Mo6IrAu (Pm-3), under biaxial strain of +2% in the (110) plane by DFT-r2SCAN => theoretical bandgap energy 0.00 eV
LaBiFe2O6 (R3), spins ferromagnetic by DFT-PBEsol (remark: doubtful) => E_f -1.86 eV per atom
hafnium titanate (R-3m), pressure: 10 GPa by DFT-PBEsol => directional harmonic mean hole mass ⟨1/mh*⟩⁻¹ 0.629 mₑ
CdI2-type FeBr2 (P-3m1), +1% uniaxial strain along [11-20] by DFT (LDA) => N(E) within ~0.2 eV of EF 0.849 states/eV per atom, mean Fermi velocity ⟨vF⟩ 1.250 10⁵ m/s, spin polarisation in the vicinity of the Fermi level -99.90 %, highest spin magnetic moment among all atomic sites 3.313 μ_B, ΔE vs. the undeformed cell 0.606 meV atom⁻¹, σ (uniaxial, tension positive) 0.633 GPa; vs lab value: unstrained FeBr2 (CdI2 type, P-3m1): ordered moment = 4.4 μB (for Fe, extrapolated to 0 K)
spinel magnesium gallate (Fd-3m), under biaxial strain of -1% in the (001) plane by DFT-PBEsol => effective mass of electrons 0.29 mₑ
KScTi2O6 (Amm2) by SevenNet-0 (machine-learned potential) (remark: without LO-TO splitting) => highest optical phonon frequency at Γ 744 cm^-1
ZnGe4S5 (I4/mmm), pressure: 6 GPa by DFT-PBEsol => length of lattice vector a 3.657 angstrom, c lattice constant 25.58 angstrom, theoretical density 5.012 g/cm^3, mean distance to the closest neighbouring atom 2.505 angstrom, minimum first-shell distance around Ge 2.484 angstrom, maximum first-shell bond length around germanium 2.683 angstrom
CaMg2Bi2 (P-3m1) by PBE+D3(BJ) => directional harmonic mean hole mass ⟨1/mh*⟩⁻¹ 0.102 mₑ; vs lab value: hole mass = 0.46 m_e (single crystal, density-of-states mass from room-temperature Seebeck and Hall data)
rhombohedral bismuth ferrite, under biaxial strain of -1.5% in the (0001) plane by CHGNet 0.3.0 (machine-learned potential) => ΔE vs. the undeformed cell 3.643 meV atom⁻¹, mean in-plane normal stress in the tension-positive convention -3.003 GPa
FeB-type hafnium monosilicide, under biaxial strain of -2% in the (001) plane by rev-vdW-DF2 => N(E) within ~0.2 eV of EF 0.235 states/eV per atom
ZrPtGe (F-43m) by DFT-PBEsol => cell volume per atom 19.2 A^3/atom; vs lab value: ZrPtGe (Pnma): volume = 16.91 Å³/atom (295 K, diffraction)
HfWO4 (P4/mmm) by DFT-PBE => elastic-constant Debye temperature TD 478.1 K
hexagonal close-packed aluminum, +3% shear, axes [1-100] and [11-20] by DFT-PBEsol => mean distance to the closest neighbouring atom 2.804 angstrom, minimum first-shell distance around Al 2.804 angstrom, maximum first-shell bond length around aluminum 2.877 angstrom
Hf2TiVO8 (P2), [010] axis strained by +2.4%, remaining dimensions unchanged by DFT-PBEsol => theoretical bandgap energy 0.00 eV
Na4RuPtSb4 (C2/m), uniaxially strained by +1.5% along [010] by DFT-r2SCAN => length of lattice vector a 14.05 angstrom, b 6.344 angstrom, c lattice constant 5.723 angstrom, theoretical density 5.706 g/cm^3, mean distance to the closest neighbouring atom 2.836 angstrom, minimum first-shell distance around Ru 2.641 angstrom
NaInO2 (R-3m), +1.6% biaxial strain in the (0001) plane by DFT-PBEsol (remark: doubtful) => directional harmonic mean hole mass ⟨1/mh*⟩⁻¹ 1.720 mₑ